zirconium(IV) silicate (space group #119), on the lattice of ZrTiO4 by PBE (remark: without LO-TO splitting) → maximum zone-center phonon frequency (no LO-TO splitting) 641 1/cm [experimental value: unstrained ZrSiO4 (zircon, tetragonal, I41/amd): highest zone-centre phonon 1008 cm⁻¹ (Raman spectroscopy)]
SrHfSb6 (space group Cm) by PET-MAD-S 1.6 (machine-learned potential) (remark: without LO-TO splitting) → maximum zone-center phonon frequency (no LO-TO splitting) 193 1/cm
tetradymite-type Sb2SeTe2, -1.5% uniaxial strain along [11-20] by LDA (remark: without LO-TO splitting) → maximum zone-center phonon frequency (no LO-TO splitting) 183 1/cm [experimental value: unstrained Sb2SeTe2 (rhombohedral tetradymite-type, R-3m): highest zone-centre phonon 168 cm⁻¹ (300 K, polarised micro-Raman)]
cubic lead(II) titanate by SevenNet-l3i5 (machine-learned potential) (remark: without LO-TO splitting) → maximum zone-center phonon frequency (no LO-TO splitting) 469 1/cm [experimental value: PbTiO3 (tetragonal, P4mm): highest zone-centre phonon 794 cm⁻¹ (single crystal, A1(LO3) mode, Raman)]
lithium metatantalate (space group #127) by PBEsol (remark: without LO-TO splitting) → maximum zone-center phonon frequency (no LO-TO splitting) 898 1/cm
cubic SrF2 (space group Fm-3m), -0.5% biaxial strain in the (110) plane by PBEsol (remark: without LO-TO splitting) → maximum zone-center phonon frequency (no LO-TO splitting) 288 1/cm [experimental value: unstrained SrF2 (fluorite, Fm-3m): highest zone-centre phonon 383 cm⁻¹ (300 K)]
Cs2Rb2Cl3Br (space group P4mm), +1.6% biaxial strain in the (100) plane by PBE (remark: without LO-TO splitting) → maximum zone-center phonon frequency (no LO-TO splitting) 125 1/cm
CdAg2Sn (space group #225) by PET-MAD-S 1.6 (machine-learned potential) (remark: without LO-TO splitting) → maximum zone-center phonon frequency (no LO-TO splitting) 100 1/cm
Fe2Te3 (space group P-31c) by PET-OMat-S (machine-learned potential) (remark: without LO-TO splitting) → maximum zone-center phonon frequency (no LO-TO splitting) 236 1/cm
WMoS4, sheet, +1.5% biaxial strain in its plane by LDA (remark: without LO-TO splitting) → maximum zone-center phonon frequency (no LO-TO splitting) 458 1/cm
Cd4Se3Te (space group P3m1) by bond-order (force field) (remark: without LO-TO splitting) → maximum zone-center phonon frequency (no LO-TO splitting) 221 1/cm
K5NaTe3 (space group #189) by PBE (remark: without LO-TO splitting) → maximum zone-center phonon frequency (no LO-TO splitting) 214 1/cm
BaSnTe2 (space group #166) by PBEsol (remark: without LO-TO splitting) → maximum zone-center phonon frequency (no LO-TO splitting) 117 1/cm
LaRu2Ge2 (space group #139), +2% biaxial strain in the (110) plane by PBEsol (remark: without LO-TO splitting) → maximum zone-center phonon frequency (no LO-TO splitting) 283 1/cm
Ga2AlN3 (space group #44) by PBEsol (remark: without LO-TO splitting) → maximum zone-center phonon frequency (no LO-TO splitting) 700 1/cm
Cu3Au-type La3In, -2% biaxial strain in the (110) plane by PBE (remark: without LO-TO splitting) → maximum zone-center phonon frequency (no LO-TO splitting) 107 1/cm
Pb2TeS (space group R-3m) by r2SCAN (remark: without LO-TO splitting) → maximum zone-center phonon frequency (no LO-TO splitting) 167 1/cm
Ti3ZrNb2N6 (space group P3m1) by PET-OMat-S (machine-learned potential) (remark: without LO-TO splitting) → maximum zone-center phonon frequency (no LO-TO splitting) 557 1/cm
Ge2SeTe (space group #166) by PET-OMAD-S (machine-learned potential) (remark: without LO-TO splitting) → maximum zone-center phonon frequency (no LO-TO splitting) 165 1/cm
Mg2Cd2S3Se (space group #65), +1% biaxial strain in the (010) plane by PBEsol+D3(BJ) (remark: without LO-TO splitting) → maximum zone-center phonon frequency (no LO-TO splitting) 305 1/cm
carbon, two-dimensional crystal, -2% uniaxial strain in its plane, at right angles to a shortest lattice vector by PBEsol (remark: without LO-TO splitting) → maximum zone-center phonon frequency (no LO-TO splitting) 1649 1/cm
KScPBr (space group #160) by PBE (remark: without LO-TO splitting) → maximum zone-center phonon frequency (no LO-TO splitting) 295 1/cm
Th3Si2 (space group #127), -2% biaxial strain in the (100) plane by r2SCAN (remark: without LO-TO splitting) → maximum zone-center phonon frequency (no LO-TO splitting) 339 1/cm
Sn3Ge3As8 (space group #146) by SevenNet-l3i5 (machine-learned potential) (remark: without LO-TO splitting) → maximum zone-center phonon frequency (no LO-TO splitting) 217 1/cm
lanthanum aluminium oxide (space group #11) by PBEsol (remark: without LO-TO splitting) → maximum zone-center phonon frequency (no LO-TO splitting) 720 1/cm
HgZnS2 (space group #156), -1.5% uniaxial strain along [11-20] by SevenNet-l3i5 (machine-learned potential) (remark: without LO-TO splitting) → maximum zone-center phonon frequency (no LO-TO splitting) 311 1/cm
CdHgSTe (space group P3m1), -2% biaxial strain in the (0001) plane by Stillinger-Weber (force field) (remark: without LO-TO splitting) → maximum zone-center phonon frequency (no LO-TO splitting) 338 1/cm
gallium mononitride, +3.6% biaxial strain in the (0001) plane by PBE (remark: without LO-TO splitting) → maximum zone-center phonon frequency (no LO-TO splitting) 630 1/cm [experimental value: unstrained GaN (P63mc): highest zone-centre phonon 692 cm⁻¹ (300 K, inelastic x-ray scattering)]
zinc germanium dinitride (space group #156) by PBEsol (remark: without LO-TO splitting) → maximum zone-center phonon frequency (no LO-TO splitting) 776 1/cm [experimental value: ZnGeN2 (Pna21): highest zone-centre phonon 785.9 cm⁻¹ (single crystal, polarized micro-Raman)]
BiSbCl6, two-dimensional crystal by PET-OMAD-S (machine-learned potential) (remark: without LO-TO splitting) → maximum zone-center phonon frequency (no LO-TO splitting) 259 1/cm
ScInGa2O6 (space group P-3m1) by PBEsol (remark: without LO-TO splitting) → maximum zone-center phonon frequency (no LO-TO splitting) 664 1/cm
stannic selenide, two-dimensional crystal, +3% biaxial strain in its plane by PET-OMAD-S (machine-learned potential) (remark: without LO-TO splitting) → maximum zone-center phonon frequency (no LO-TO splitting) 242 1/cm